[DFT-PBEsol] 211 MAX phase V₂AlC: e-ph resistivity at 300 K (I ∥ ab) = 12.55 μΩ cm, ρc (phonon-limited, 300 K) = 49.74 μΩ cm, electron-phonon coupling parameter = 0.269, electron mean free path λ (300 K) = 7.945 nm [experimental value: resistivity = 25 μΩ cm (211 MAX phase, 300 K), resistivity = 25 μΩ cm (300 K)]
[DFT-PBEsol] VNb₂N₃ (space group P6̄m2, #187) (remark: doubtful): e-ph resistivity at 300 K (I ∥ ab) = 26.32 μΩ cm, ρc (phonon-limited, 300 K) = 53.51 μΩ cm, electron-phonon coupling parameter = 0.107, electron mean free path λ (300 K) = 20.42 nm
[DFT-PBEsol] Ti2CS (space group P63/mmc), +1% biaxial strain in the (0001) plane: e-ph resistivity at 300 K (I ∥ ab) = 14.90 μΩ cm, ρc (phonon-limited, 300 K) = 18.75 μΩ cm, electron-phonon coupling parameter = 0.115, electron mean free path λ (300 K) = 19.50 nm [experimental value: unstrained Ti2CS (211 MAX phase, P63/mmc): resistivity = 52 μΩ cm (300 K)]
[DFT-r2SCAN] NaAu₂ (space group P6/mmm, #191): e-ph resistivity at 300 K (I ∥ ab) = 6.388 μΩ cm, ρc (phonon-limited, 300 K) = 2.599 μΩ cm, electron-phonon coupling parameter = 0.217, electron mean free path λ (300 K) = 27.48 nm
[DFT-PBEsol] C15 HfZn₂ (space group Fd3̄m, #227), +1.6% biaxial strain in the (001) plane: e-ph resistivity at 300 K (I ∥ ab) = 67.02 μΩ cm, ρc (phonon-limited, 300 K) = 81.42 μΩ cm, electron-phonon coupling parameter = 0.796, electron mean free path λ (300 K) = 1.752 nm
[DFT-PBEsol] Cu (space group Fm-3m), -0.75% biaxial strain in the (001) plane: e-ph resistivity at 300 K (I ∥ ab) = 1.645 μΩ cm, ρc (phonon-limited, 300 K) = 1.640 μΩ cm, electron-phonon coupling parameter = 0.117, electron mean free path λ (300 K) = 40.88 nm [experimental value: unstrained Cu (Fm-3m): resistivity = 1.72 μΩ cm (OFHC copper), electron–phonon coupling constant = 0.13 (tunnelling); unstrained Cu (fcc, Fm-3m): resistivity = 1.7 μΩ cm (293 K)]